DFT-r2SCAN predicts that ordered Sn₀.₇₅Ge₀.₂₅O₂ (No. 47) (biaxially strained by +1% in the (010) plane, cell otherwise fixed) has a harmonic mean of the directional hole effective masses of 1.626 m0, a strain energy per atom of 3.619 meV per atom and an average in-plane stress (tensile positive) of 5.500 GPa. HSE06+BSE predicts that Zr₂LaNaO₆ (No. 146) (uniaxial [11̄00] strain of -1.5%) (remark: doubtful) has a binding energy E_bind of the lowest momentum-direct exciton of 0.646 eV, a lowest optically allowed excitonic transition energy of 5.039 eV and a n(589 nm) with excitonic effects of 2.175. optPBE-vdW gives Ni₂PdCo₂ (No. 12) a calculated bandgap energy of 0.00 eV. HSE06+D3(BJ) gives 1T-PtSe₂ (No. 164) (uniaxial [112̄0] strain of -1%) a calculated bandgap energy of 0.00 eV. As measured, PtSe2 (1T, P-3m1) has a band gap of 0.62 eV (film, bilayer, scanning tunneling spectroscopy). DFT-r2SCAN predicts that Ag₅ScAs (No. 123) has a D(E) averaged from about 0.2 eV below to about 0.2 eV above E_F of 0.515 states/eV per atom, a G_VRH of 21.45 GPa, a Hill-averaged Young's modulus of 59.45 GPa, a second-order elastic constant C11 of 108.6 GPa, a second-order elastic constant C12 of 70.25 GPa and a second-order elastic constant C13 of 78.57 GPa. r2SCAN+D3(BJ) gives Sn₃SSe₃Te₂ (No. 156) (ordered P3m1 structure with 12% unlike-atom pairs) a V/N of 27.7 Å³ per atom. DFT-PBEsol predicts that BAl6P2As5 (Imm2) (-0.5% biaxial strain in the (001) plane) has an average electron effective mass of 0.36 m0. DFT-r2SCAN predicts that HfWNb₂O₈ (No. 65) has a B_0 of 255 GPa. DFT-HSE06 gives Nb₂MgO₆ (No. 162) a density of 4.876 g cm⁻³, an average nearest-neighbour interatomic distance of 1.998 Å, an a-axis length of 5.166 Å, a length of lattice vector c of 4.511 Å and an average nearest-neighbor distance at the 6-coordinate Nb site of 1.975 Å. Experimentally, Nb2MgO6 (magnocolumbite, Pbcn) has a density of 4.99 g/cm³. vdW-DF-C09 predicts that GaHgTiMg (No. 47) has a polycrystalline transverse sound velocity of 2.577 km s⁻¹ and a Debye temperature from elastic constants of 329.6 K. DFT-r2SCAN gives NbC (P-6m2) (-0.8% uniaxial strain along [0001]) an a-axis length of 3.064 Å, a length of lattice vector c of 2.840 Å, a density of 7.545 g cm⁻³, an average nearest-neighbour interatomic distance of 2.268 Å, a shortest C nearest-neighbour distance of 2.268 Å and a longest C bond length in the first coordination shell of 2.268 Å. Experimentally, unstrained NbC (face-centred cubic, Fm-3m) has a density of 7.85 g/cm³ (theoretical density). DFT-r2SCAN predicts that titanite-type CaGe₂O₅ (No. 15) (pressurized to 16 GPa) has an average electron effective mass of 0.38 m0. DFT-r2SCAN predicts that Nb₂FePb₃O₉ (No. 164) has a V/N of 13.1 Å³ per atom. revTPSS predicts that TiMo2Si3C6 (P3m1) has a D(E) averaged from about 0.4 eV below to about 0.4 eV above E_F of 0.321 states/eV per atom. r2SCAN+SOC predicts that ZnNi₃ (No. 139) has a max. atomic spin moment m_s of 0.662 μ_B and a largest orbital moment magnitude on any atom of 0.067 μ_B. LAK predicts that AlRh₂Ti (No. 225) has an enthalpy of formation of -1.03 eV/atom. PBE0@PBE gives Ag₃Na₃As₂ (No. 166) a calculated direct band gap of 1.677 eV. PBEsol+SOC predicts that BaCsH₃ (No. 221) has a harmonic mean of the directional hole effective masses of 0.663 m0. DFT-r2SCAN predicts that MgCd₃O (No. 221) has a D(E) averaged from about 0.2 eV below to about 0.2 eV above E_F of 0.337 states/eV per atom, a second-order elastic constant C11 of 69.82 GPa, a second-order elastic constant C12 of 63.91 GPa and a second-order elastic constant C44 of 15.97 GPa. DFT-HSE06 gives InCs₂Br₅ (No. 123) (remark: doubtful) a harmonic mean of the directional hole effective masses of 1.323 m0. DFT-HSE06 gives AlCd₂AgTe₄ (No. 121) a calculated bandgap energy of 1.79 eV. rVV10 predicts that ScOI (No. 12) ((100) in-plane biaxial strain of -3%) has a harmonic mean of the directional hole effective masses of 0.652 m0 and an average in-plane stress (tensile positive) of -5.042 GPa. DFT-PBEsol gives ScVFe2C (P4/mmm) a B_0 of 218 GPa. HSE06+D3 gives C4H12I4N2 (P-1) (remark: doubtful) an average electron effective mass of 1.40 m0. DFT-r2SCAN predicts that RhMoTi₂ (No. 123) (ordered P4/mmm structure with 33% unlike-atom pairs) has a V/N of 15.2 Å³ per atom. r2SCAN-L gives Pt₂SnS₃Se₃ (No. 8) (remark: doubtful: it includes the strain energy of another functional's geometry) an enthalpy of formation of -0.45 eV/atom. MACE-MPA-0 (machine-learned potential) predicts that Au₃MoTe₄ (No. 215) has an enthalpy of formation of -0.07 eV/atom. HISS gives CoCa₃O (No. 221) (120° spin-spiral state) a calculated bandgap energy of 0.00 eV. PBEsol+D3 predicts that C₂₀H₁₀N₂ (No. 2) (pressurized to 6 GPa) has a V/N of 7.8 Å³ per atom. Experiment gives C20H10N2 (P-1) at ambient pressure a volume of 10.24 Å³/atom (100 K, diffraction). optPBE-vdW predicts that beta-InSe (No. 194) (uniaxial [0001] strain of +2%) has a strain energy per atom of 0.739 meV per atom and an applied uniaxial stress (σ > 0 for tension) of 0.417 GPa. r2SCAN+D3(BJ) gives TeAsI (No. 11) a harmonic mean of the directional hole effective masses of 0.652 m0. DFT-r2SCAN gives Ta₂Ti₂HfN₅ (No. 166) (using the HfTi₂Mo₂N₅ cell parameters) a calculated bandgap energy of 0.00 eV.